Calculated properties

formula	symmetry	system	method	remark	result	experiment
Ag₃PSe₄	Pmn2₁	-	DFT-HSE06	-	computed maximum bandgap in the neighbourhood of the Fermi energy 1.310 eV; computed energy separation between the highest filled and lowest empty states 1.310 eV	-
BaAuZnIn	R3m	mercury substituting for indium, 1 out of 8	r2SCAN+SOC	-	electronic density of states near the Fermi level (within about 0.4 eV) 0.611 states/eV per atom	-
TiSe₂	R3̄m	2D form, number of layers: 1	r2SCAN+D3(BJ)	-	cleavage energy Ecl 0.38 J m⁻²	-
ScAuSn	P63mc	(10-10) surface, 11.8 Å film	AM05	-	computed bandgap energy 0.00 eV	-
CeZnPO	R-3m	-	DFT-PBEsol	-	a 3.931 Å; c-axis lattice parameter 30.46 Å	a = 4.012, c = 31.21 Å
CaY₂Cu	P4/mmm	gold substituting for copper, 1 out of 8	DFT-r2SCAN	-	electronic density of states near the Fermi level (within about 0.4 eV) 1.022 states/eV per atom	-
SrPSe3	P21/c	S substituting for Se (site 2 of 3), 1 in 24	DFT-HSE06	-	computed maximum bandgap in the neighbourhood of the Fermi energy 3.241 eV; computed energy separation between the highest filled and lowest empty states 3.241 eV	-
La₂YScO₆	Pm	barium substituting for lanthanum (site 2 of 2), 1 out of 8	DFT-PBEsol	-	net spin magnetic moment per cell 1 μ_B; maximum local spin moment 0.129 μ_B	-
Ba₂LaTaO₆	R3̄	sodium substituting for tantalum, 1 out of 4	DFT-r2SCAN	-	maximum local spin moment 0.437 μ_B	-
(010)-oriented Sc₂Te₃ surface	Immm	17.3-Å-thick slab	DFT-HSE06	-	ionization energy 5.30 eV	-
(100)-oriented Nb₃Ru₄Cu surface	I4/mmm	11.0-Å-thick slab	DFT-PBEsol	-	electronic density of states near the Fermi level (within about 0.2 eV) 0.640 states/eV per atom	-
SrYCuS3	P21/m	(010) surface, 7.7 Å film	DFT-PBEsol	-	electron affinity (EA) 3.09 eV	-
CoRhF6	R-3	(11-20) surface, 9.9 Å film	DFT-HSE06	-	total magnetic moment per atom 0.50 Bohr magnetons per atom	-
RbCdInCl6	P312	(11-20) surface, 13.3 Å film	DFT-r2SCAN	-	surface energy σ 0.19 J m⁻²	-
Y₃PtZn₂	P3̄m1	neutral vacancy on the yttrium sublattice (8-fold site), cell size N_atoms = 36	HSEsol	-	electronic density of states near the Fermi level (within about 0.4 eV) 0.507 states/eV per atom	-
Ca₂Pd₂Cu	-	(100) slab, film thickness ~7 Å, plane indexed on the ordered lattice, Mg replacing the outermost Ca atoms	DFT-HSE06	-	electronic density of states near the Fermi level (within about 0.2 eV) 0.326 states/eV per atom	-
Mn₂FeCo₂Ni₇	P4mm	lithium substituting for manganese (next to 12 Ni), 1 out of 8	DFT-PBEsol	-	electronic density of states near the Fermi level (within about 0.4 eV) 1.165 states/eV per atom; spin polarisation of the electronic states near the Fermi level 2.23 %; net spin magnetic moment per cell 55.46 μ_B; maximum local spin moment 3.040 μ_B	-
Hf₃VS₈	P2/m	neutral vacancy on the sulfur sublattice (site 2 of 4), 24-atom simulation cell, with respect to the elemental phases	SevenNet-l3i5 (machine-learned potential)	doubtful: it includes the strain energy of another functional's geometry	E_f 3.17 eV	-
ordered Cd₀.₂Zn₀.₈Te	I4̄	-	DFT-HSE06	-	volume per atom 30.2 Å3/atom	-
(101̄0)-oriented NbCrSi surface	P6̄2m	11.4-Å-thick slab	DFT-HSE06	doubtful: it includes the strain energy of another functional's geometry	surface energy σ 2.05 J m⁻²	-
MgV2Ir3	P4/mmm	-	HISS	-	electronic density of states near the Fermi level (within about 0.2 eV) 0.538 states/eV per atom	-
Cu₂MoCl₆	R3	2D form, N = 2 layers	r2SCAN+D3(BJ)	-	total magnetic moment per atom 0.22 Bohr magnetons per atom	-
(101̄0)-oriented CaCu₂Ge surface	P6₃/mmc	3.6-Å-thick slab	r2SCAN+SOC	-	computed bandgap energy 0.00 eV	-
LaSnO	P4/nmm	carbon substituting for oxygen, 1 out of 8	DFT-r2SCAN	-	electronic density of states near the Fermi level (within about 0.4 eV) 0.369 states/eV per atom	-
HfNbWC₃	P3m1	titanium substituting for hafnium, 1 out of 4	DFT-r2SCAN	-	electronic density of states near the Fermi level (within about 0.4 eV) 0.278 states/eV per atom	-
SrTeO4	C2/c	(001) surface, 6.2 Å film	HSE03	-	ionization energy 7.16 eV	-
Rh₃Ni₂	I4/mmm	neutral vacancy on the rhodium sublattice (next to 4 Ni and 8 Rh), 25-site supercell, μ_Ni at the Ni-rich limit	DFT-HSE06	doubtful: it includes the strain energy of another functional's geometry	E_f 2.10 eV	-
Fe₃PtNi₄	R3̄m	neutral vacancy on the platinum sublattice, cell size N_atoms = 32	r2SCAN+rVV10	-	electronic density of states near the Fermi level (within about 0.4 eV) 0.773 states/eV per atom; spin polarisation of the electronic states near the Fermi level -65.51 %; net spin magnetic moment per cell 49.16 μ_B; maximum local spin moment 3.094 μ_B	-
Ni₃In	Pm3̄m	calcium substituting for nickel, 1 out of 24	DFT-r2SCAN	-	electronic density of states near the Fermi level (within about 0.4 eV) 0.807 states/eV per atom; spin polarisation of the electronic states near the Fermi level -42.79 %; net spin magnetic moment per cell 5.347 μ_B; maximum local spin moment 0.488 μ_B	-
Sc3Pt2	P-3m1	(10-10) surface, 3.9 Å film	DFT-PBEsol	-	electronic density of states near the Fermi level (within about 0.2 eV) 1.247 states/eV per atom	-
(110)-oriented MnPd₄Al₅ surface	P4/mmm	8.5-Å-thick slab	DFT-r2SCAN	-	surface energy σ 1.37 J m⁻²	-
ordered BeSe₀.₅Te₀.₅	I4̄2d	bismuth substituting for tellurium, 1 out of 16	r2SCAN+rVV10	doubtful: it includes the strain energy of another functional's geometry	substitution energy 2.79 eV	-